Calculated properties

[r2SCAN+U] Ti3WO8 [Pm]: maximum magnetic moment on an individual atom = 0.81 μB, net magnetization = 0.00 T
[HSE06 fit to orders, Monte Carlo] ZnFe2S4 [Pc], transition: Curie: Curie point from an HSE06 fit to magnetic orderings = 897 K
[PET-OMat, harmonic, on a structure that the potential relaxed and DFT didn't] RbSmGaH7 [P-1]: frequency of the softest zone-centre optic mode with a machine-learning interatomic potential (negative when imaginary) = 14 1/cm, maximum phonon frequency at Γ from a machine-learned interatomic potential (no NAC) = 1825 1/cm, lowest vibrational wavenumber among modes that double the unit cell (machine-learned force field, negative when imaginary) = 6 1/cm, imaginary soft-mode frequency from an ML potential (most negative value, 0 if none) = 0 1/cm, highest phonon frequency from a machine-learned interatomic potential = 1827 1/cm, mean phonon frequency ⟨ω⟩ (MLIP) = 680 1/cm
[r2SCAN] W3N5 [C2/m]: net magnetization = 0.0 Bohr magnetons per atom
[r2SCAN] Sr3ScInSb4 [Pnnm]: ΔEf = -1.0 eV atom⁻¹
[PBEsol] Fe4GaS8 [F-43m], (100) face, non-spin-polarized: surface energy per unit area = 0.2 J/m2
[r2SCAN+rVV10] InNbRuS5 [I41/amd]: mass per unit volume = 4.88 g/cm^3, energy relative to competing phases = 103 meV atom⁻¹, atomization energy per atom = 4.79 eV atom⁻¹, N(EF) = 0.31 per eV per atom
[r2SCAN+U] Cu3SiO4 [I-42m]: net magnetization = 0.0 Bohr magnetons per atom
[r2SCANh] Na2MgMn2P2F2 [I4/mmm]: band gap calculated with the r2SCANh hybrid functional = 1.63 eV, Eg,dir − Eg (r2SCANh) = 0.26 eV
[r2SCAN] SrO2 (strontium peroxide) [P6_3/mmc], (11-23) face (remark: perhaps lowered by a distortion): surface energy per unit area = 0.5 J/m2
[r2SCAN] Ba3WO6 (tribarium tungstate) [Fm-3m], (111) face (remark: perhaps lowered by a distortion): surface energy per unit area = 0.5 J/m2
[r2SCAN+rVV10] GaSnNO4 [Pmn2_1]: cell volume per atom = 12 Å^3/atom
[r2SCAN+U] YCu6O8 [Fm-3m]: mass per unit volume = 5.02 g/cm^3, energy relative to competing phases = 73 meV atom⁻¹, N(EF) = 0.11 per eV per atom
[r2SCAN] Mn8InGa [I4/mmm]: ΔEf = -0.1 eV atom⁻¹
[r2SCAN+rVV10] MnTe (manganese(II) telluride) [P-3m1]: cell volume per atom = 30 Å^3/atom; vs expt.: MnTe (P63/mmc): volume = 25.25 Å³/atom (diffraction)
[r2SCAN+U] MnPoO3 [Pnma]: modulus of elasticity in shear = 51 GPa, modulus of elasticity = 132 GPa
[r2SCAN+rVV10] Cu2SiO3(SeO3) [P-1]: mass per unit volume = 4.18 g/cm^3, energy relative to competing phases = 42 meV atom⁻¹, atomization energy per atom = 4.74 eV atom⁻¹
[HSE06] rock-salt strontia [Fm-3m]: computed smallest direct band-gap energy Eg,dir = 4.89 eV; vs expt.: smallest direct gap = 5.79 eV (NaCl type, single crystal, 2 K, direct gap at X point)
[r2SCAN] Mn2N3 [P-3m1]: maximum magnetic moment on an individual atom = 1.33 μB, net magnetization = 0.00 T, magnitude of the spin polarization at the Fermi level = 0.00 %, energy advantage of parallel spin alignment over the best alternative arrangement = -84 meV per magnetic atom
[r2SCANh] BaIr2O5 [Imma]: mass per unit volume = 9.29 g/cm^3
[r2SCAN+rVV10] BiAl3O6 [P-31m]: ΔEf = -2.7 eV atom⁻¹
[HSE06] Ba2Fe3O6(O2) [I222]: computed smallest direct band-gap energy Eg,dir = 2.54 eV, mass per unit volume = 3.89 g/cm^3, energy relative to competing phases = 47 meV atom⁻¹
[r2SCAN] BaCo4Pt2 [P-3] (remark: the magnetic order is undecided): net magnetization = 1.1 Bohr magnetons per atom
[r2SCAN] ZrGeO4 (zirconium germanate) [I4_1/a], (001) face: E_vac − E_VBM = 7.8 eV